{"compound": "InGaSb2", "space_group": "Cm", "method": "DFT-PBEsol", "bulk modulus [GPa]": 46}
{"compound": "AlIn4N3P2", "space_group": "Imm2", "method": "DFT-PBEsol", "volume [Å³/atom]": 17.8}
{"compound": "AlN", "space_group": "F-43m", "system": "-0.5% uniaxial strain along [111]", "method": "sX-LDA", "calculated band gap [eV]": 4.29, "measured": "unstrained AlN (zinc blende, F-43m): band gap = 5.34 eV (indirect)"}
{"compound": "CrMoNi8", "space_group": "P4/m", "method": "SevenNet-l3i5 (machine-learned potential)", "formation energy [eV/atom]": -0.11}
{"compound": "TiWNbC3", "space_group": "P3m1", "method": "optB88-vdW", "volume [Å³/atom]": 10.7}
{"compound": "Ca4Cu3AuGa2 intermetallic", "space_group": "Cm", "system": "ε_biax = +2% in the (001) plane, all other strains zero", "method": "BEEF-vdW", "density of states within about 0.2 eV of the Fermi level [states/eV per atom]": 0.494, "energy relative to the unstrained cell [meV/atom]": 5.392, "mean in-plane stress, positive in tension [GPa]": 1.957}
{"compound": "Cl6Cs2GeZn", "space_group": "Fm-3m", "method": "DFT-HSE06", "calculated smallest direct gap [eV]": 3.582}
{"compound": "Ni2AuZn intermetallic", "space_group": "C2/m", "method": "DFT (LDA)", "calculated band gap [eV]": 0.00}
{"compound": "Sc2MgZn", "space_group": "P4/mmm", "system": "on the lattice of Sc2AgZn", "method": "HSEsol", "calculated band gap [eV]": 0.00}
{"compound": "GeO6SnZn2", "space_group": "R3", "method": "DFT-PBEsol", "bulk modulus [GPa]": 166}
{"compound": "W2Co3Cu intermetallic", "space_group": "R-3m", "method": "DFT-r2SCAN", "calculated band gap [eV]": 0.00}
{"compound": "ZnTl2Se4", "space_group": "I-4", "method": "r2SCAN+D3(BJ)", "formation energy [eV/atom]": -0.41}
{"compound": "Br2O2SSr4", "space_group": "C2/m", "method": "evGW0@r2SCAN", "calculated smallest direct gap [eV]": 4.088}
{"compound": "Li2Zn", "space_group": "Cmcm", "method": "DFT-PBEsol", "density [g/cm³]": 2.905, "mean distance to the nearest neighbour [Å]": 2.644, "lattice constant a [Å]": 4.500, "lattice constant b [Å]": 9.197, "lattice constant c [Å]": 4.378, "mean distance from the Zn site to its 14 nearest neighbours [Å]": 2.867}
{"compound": "BaYZn4 intermetallic", "space_group": "C2/m", "method": "SG4", "volume [Å³/atom]": 22.9}
{"compound": "FrLi3S2 (francium lithium sulfide)", "space_group": "P-3m1", "system": "biaxial ε∥ = +2%, (10-10) plane", "method": "DFT-PBEsol", "lowest optical phonon at the zone centre (negative if imaginary) [cm⁻¹]": -74.45, "mean electronic relative permittivity": 3.029, "long-wavelength refractive index (mean over directions)": 1.740}
{"compound": "Al3AsBP3", "space_group": "Pmm2", "method": "mBJ", "calculated band gap [eV]": 1.56}
{"compound": "Ti2GaGe3 (titanium gallium germanide)", "space_group": "Amm2", "method": "PET-OMAD-S (machine-learned potential)", "shear modulus (Hill average) [GPa]": 76.56, "Young's modulus (Hill average) [GPa]": 187.4, "Poisson's ratio (Hill average)": 0.224, "longitudinal speed of sound in a polycrystal [km/s]": 5.615, "transverse speed of sound in a polycrystal [km/s]": 3.348, "elastic Debye temperature [K]": 442.2}
{"compound": "CaGeSeTe", "space_group": "P2/m", "method": "DFT-HSE06", "calculated band gap [eV]": 1.90}
{"compound": "CuAlTe2", "space_group": "R3m", "method": "DFT-r2SCAN", "volume [Å³/atom]": 27.5}
{"compound": "Cl4SeTe3Zr2", "space_group": "Cm", "system": "+4.5% [100]/[010] shear strain", "method": "DFT-HSE06", "remark": "without LO-TO splitting", "highest zone-center phonon [cm-1]": 288}
{"compound": "Au3Cu3Hf3Ti2Zr", "space_group": "Cmm2", "system": "ε_[001] = +1.2%, uniaxial", "method": "CHGNet 0.3.0 (machine-learned potential)", "remark": "without LO-TO splitting", "highest zone-center phonon [cm-1]": 182}
{"compound": "Lu2HfO5", "space_group": "C2/c", "method": "DFT-PBEsol", "remark": "without LO-TO splitting", "highest zone-center phonon [cm-1]": 709}
{"compound": "orthorhombic zirconium molybdate", "system": "ε_[001] = -2%, uniaxial", "method": "DFT-r2SCAN", "static dielectric constant": 11.6}
{"compound": "CsRb2LuI6 (cesium rubidium lutetium iodide)", "space_group": "R3", "method": "DFT-HSE06", "remark": "doubtful", "hole mass (harmonic mean over directions) [m_e]": 5.836}
{"compound": "AcNa2S2Te2Y", "space_group": "P2/m", "method": "DFT-PBEsol", "remark": "doubtful: the cell and its end members may not have kept one structure", "energy of mixing from Na2AcYS4 and Na2AcYTe4 in the P2/m structure [meV/atom]": 74.31}
{"compound": "CsAgPbF6 (cesium silver lead fluoride)", "space_group": "P312", "method": "DD-r2SCANH+SOC", "calculated band gap [eV]": 6.27}
{"compound": "YZnSn2 intermetallic", "space_group": "P4/nmm", "system": "biaxial ε∥ = +1%, (001) plane", "method": "r2SCAN+SOC", "volume [Å³/atom]": 23.5}
{"compound": "LiCdSeCl", "space_group": "R3m", "method": "DFT (LDA)", "calculated band gap [eV]": 1.31}
{"compound": "Sn2S3 (tin sesquisulfide)", "space_group": "C2/m", "method": "DFT (LDA)", "volume [Å³/atom]": 23.0, "measured": "Sn2S3 (Pnma): volume = 23.28 Å³/atom (diffraction)"}
{"compound": "Y2CuAgSe4", "space_group": "Cm", "method": "DFT (LDA)", "calculated band gap [eV]": 1.06}
{"compound": "PdSe3Te2", "space_group": "Pm", "method": "DFT-r2SCAN", "mean distance from Te to its nearest neighbour [Å]": 2.688, "mean distance from Se to its nearest neighbour [Å]": 2.565}